DFT results

[PBE0+D3(BJ)-ATM] Ta2O5 (P21/m), on the lattice of V2O5: calculated minimum direct band gap = 5.240 eV; vs lab value: unstrained Ta2O5 (Amm2): band gap = 4.0 eV (powder, diffuse reflectance)
[HSE06@PBE] fluorite ZrO2, external pressure of 10 GPa: calculated minimum direct band gap = 5.759 eV; vs lab value: ZrO2 (monoclinic, P21/c) at ambient pressure: smallest direct gap = 5.3 eV (electron energy loss spectroscopy)
[HSEsol] 1T-HfS2 (P-3m1): calculated minimum direct band gap = 2.609 eV
[r2SCAN] ZnMgS2 (P3m1): calculated minimum direct band gap = 2.944 eV
[PBEsol] rutile SnO2 (P42/mnm), +1% uniaxial strain along [001]: calculated minimum direct band gap = 0.808 eV; vs lab value: unstrained SnO2 (P42/mnm): band gap = 3.5 eV (approximate)
[PBEsol] LaCs3Br6 (Fm-3m), cell parameters taken from Cs3YBr6: calculated minimum direct band gap = 4.155 eV
[HSE06@PBE] HfSe2, two-dimensional crystal: calculated minimum direct band gap = 2.400 eV
[PBE] Cu2Al2Se3Te (C2): calculated minimum direct band gap = 0.799 eV
[r2SCAN] Al4P3Sb (Cm), shear strain of +1.2% between the [010] and [001] directions: calculated minimum direct band gap = 1.031 eV
[HSE06@PBE] ZnHgS2 (P3m1), (10-10) in-plane biaxial strain of -0.5%: calculated minimum direct band gap = 1.465 eV
[PW91] GaAl2As3 (P3m1): calculated minimum direct band gap = 1.129 eV
[HSEsol] Zn4MgO5 (I-4m2): calculated minimum direct band gap = 2.676 eV; vs lab value: Zn0.8Mg0.2O (alloy, Fm-3m): smallest direct gap = 4.73 eV (film, abstract says band gap)
[PBEsol] MgHf2O5 (Cmcm), -1.6% uniaxial strain along [010]: calculated minimum direct band gap = 4.968 eV
[LDA] fluorite TiO2 (Fm-3m): calculated minimum direct band gap = 1.817 eV; vs lab value: TiO2 (anatase, I41/amd): smallest direct gap = 3.5 eV
[revTPSS] Rb4SeS4 (P-43m), shear strain of +4.5% between the [110] and [001] directions: calculated minimum direct band gap = 1.478 eV
[HSE06] Al3NP2 (P3m1): calculated minimum direct band gap = 0.844 eV